Calculations on RbScRu₂O₆ [I4̄2m, #121] with WC yield a DOS near E_F (about ±0.2 eV) of 0.648 states/eV per atom.
With DFT (PBE), we obtain for a two-dimensional crystal of Hg₂Ga₂SSe₃ (on the lattice of In2Ga2SSe3) a ⟨d_NN⟩ of 2.534 Å, a separation of the outermost nuclei along the surface normal of 5.230 Å and an average nearest-neighbor distance at the 4-coordinate Hg site of 2.585 Å.
Calculations on NiInSn [F4̄3m, #216] with PET-OMat-S (machine-learned potential) yield a Voigt–Reuss–Hill shear modulus of 34.57 GPa, an isotropic Young's modulus in the Voigt–Reuss–Hill (VRH) scheme of 90.37 GPa, an elastic modulus C11 of 130.9 GPa, an elastic modulus C12 of 51.66 GPa, an elastic modulus C44 of 31.55 GPa and a Poisson's ratio ν_H in the Hill approximation of 0.307.
Calculations on Pb₂TeSeO₆ [Pm, #6] (-1% uniaxial strain along [010]) with DFT (PBEsol) yield an E_strained − E_unstrained of 0.430 meV per atom and a longitudinal stress in uniaxial tension (+) or compression (−) of -0.675 GPa.
With DFT (PBE), we obtain for GaAlPSb [I4̄m2, #119] a harmonic mean of the directional hole effective masses of 0.148 mₑ.
With PET-OMat-S (machine-learned potential), we obtain for Y₂Sc₃InP₆ [Cm, #8] (remark: without LO-TO splitting) an ω_max(Γ) of 323 cm^-1.
Calculations on β-triniobium octabromide (-1% biaxial strain in the (0001) plane) with DFT (LDA) yield an E_strained − E_unstrained of 2.234 meV per atom and an average in-plane stress (tensile positive) of -1.395 GPa.
Calculations on cubic Heusler Mn₃Ga (spins ferromagnetic) with WC yield a DOS near E_F (about ±0.4 eV) of 1.295 states/eV per atom, a DOS spin polarization near E_F of 11.77 % and a largest on-site spin moment of 1.247 μB. Experimentally, Mn3Ga (I4/mmm) has an ordered moment of 2 μB (powder, for Mn, neutron diffraction).
Calculations on Zn₅SSe₂Te₂ [R3m, #160] (+1.2% uniaxial strain along [11-20]) with PET-MAD-S 1.6 (machine-learned potential) yield an E_strained − E_unstrained of 0.739 meV per atom and a longitudinal stress in uniaxial tension (+) or compression (−) of 0.841 GPa.
Calculations on In2Al4PAs5 [Cm] with GW (G0W0 from PBE) yield a calculated band gap of 2.0 eV.
With SevenNet-0 (machine-learned potential), we obtain for Mg₄Zn₄S₅Se₃ [R3m, #160] a frequency of the lowest Γ-point optical mode (negative values denote imaginary frequencies) of 27.54 cm^-1.
With DFT (PBEsol), we obtain for In₆N₅P [Cm, #8] a density ρ of 6.474 g/cm³, a ⟨d_NN⟩ of 2.191 Å, a unit-cell parameter a of 13.39 Å, a cell length b of 3.632 Å, a length of lattice vector c of 8.647 Å and a ∠(a, c) of the conventional cell of 105.5 °.
With DFT (PBE), we obtain for HfNb₂N₃ [P3̄m1, #164] (remark: doubtful: it includes the strain energy of another functional's geometry) a formation energy of -1.3 eV atom⁻¹.
Calculations on CoNiSi₂ [Pmn2₁, #31] (on the lattice of PtNiSi2) with LAK yield a DOS near E_F (about ±0.2 eV) of 0.264 states/eV per atom.
With PET-OMat-S (machine-learned potential), we obtain for ordered AlAs₀.₈₇₅Sb₀.₁₂₅ [Pmm2, #25] (remark: without LO-TO splitting) an ω_max(Γ) of 376 cm^-1.
With PET-OMat-S (machine-learned potential), we obtain for MnNiZn₂Te₄ [Pmm2, #25] (+1% biaxial strain in the (001) plane) a V/N of 28 Å³ per atom.
Calculations on ThCr2Si2-type BaRh₂As₂ (-1% uniaxial strain along [100]) with DFT (PBEsol) yield a V/N of 21 Å³ per atom.
Calculations on Ga2BAl3N6 [P31m] (+2% biaxial strain in the (0001) plane) with DFT (PBEsol) yield a perpendicular strain ε_⊥ along the (0001) normal of -1.020 %.
With DFT (PBE), we obtain for K₆ZnTe₄ [P6₃mc, #186] (on the lattice of K6CdTe4) a ⟨d_NN⟩ of 3.207 Å and an average nearest-neighbor distance at the 4-coordinate Zn site of 2.775 Å.
Calculations on MoSn₂S₆ [C2/m, #12] (-1.2% biaxial strain in the (001) plane) with rev-vdW-DF2 yield a V/N of 21 Å³ per atom.
With DFT (PBE), we obtain for BaPbTi₂O₆ [Amm2, #38] (on the lattice of BaPbZr2O6) a harmonic mean of the directional hole effective masses of 1.633 mₑ.
With DFT (LDA), we obtain for HfNF [F-43m] a frequency of the lowest Γ-point optical mode (negative values denote imaginary frequencies) of 269.7 cm^-1 and a ⟨ε_∞⟩ of 6.101.
With SevenNet-l3i5 (machine-learned potential), we obtain for Pb₃Si₂C [I4̄m2, #119] a frequency of the lowest Γ-point optical mode (negative values denote imaginary frequencies) of 47.41 cm^-1.
With PET-OMat-S (machine-learned potential), we obtain for CoCu₂ [I4/mmm, #139] a Voigt–Reuss–Hill shear modulus of 54.73 GPa, an isotropic Young's modulus in the Voigt–Reuss–Hill (VRH) scheme of 147.4 GPa, an elastic modulus C11 of 276.2 GPa, an elastic modulus C12 of 78.61 GPa, an elastic modulus C13 of 132.9 GPa and an elastic modulus C33 of 201.6 GPa.
Calculations on KGdCr₂O₆ [P4/mmm, #123] with PET-OMat-S (machine-learned potential) (remark: without LO-TO splitting) yield an ω_max(Γ) of 603 cm^-1.
With DFT (PBEsol), we obtain for a sheet of Ta3MoSe8 (remark: doubtful: it includes the strain energy of another functional's geometry) a formation energy of -0.7 eV atom⁻¹.
With HSE06@PBE, we obtain for tungsten(VI) oxide [Pm3̄m, #221] (-3% biaxial strain in the (110) plane, other dimensions held) a calculated minimum vertical band gap of 3.143 eV. In experiments on unstrained WO3 (P21/c), the smallest direct gap is 3.5 eV (direct optical gap, photoelectrochemical).
Calculations on molybdenum diboride [P6₃/mmc, #194] (at 16 GPa) with PW91 yield a DOS near E_F (about ±0.4 eV) of 0.279 states/eV per atom.
With SevenNet-l3i5 (machine-learned potential), we obtain for CoAg2Cu [Ama2] (-1% uniaxial strain along [010]) a V/N of 15 Å³ per atom.
With DFT (LDA), we obtain for TlO₄Cl [F4̄3m, #216] (remark: doubtful) a harmonic mean of the directional hole effective masses of 2.132 mₑ.
Calculations on SmY₂O₄Cl [P4/mmm, #123] with DFT (r2SCAN) yield a magnetic moment of 0.6 μB/atom.
Calculations on Zr₃SnS₈ [Imm2, #44] with rev-vdW-DF2 yield a V/N of 22 Å³ per atom.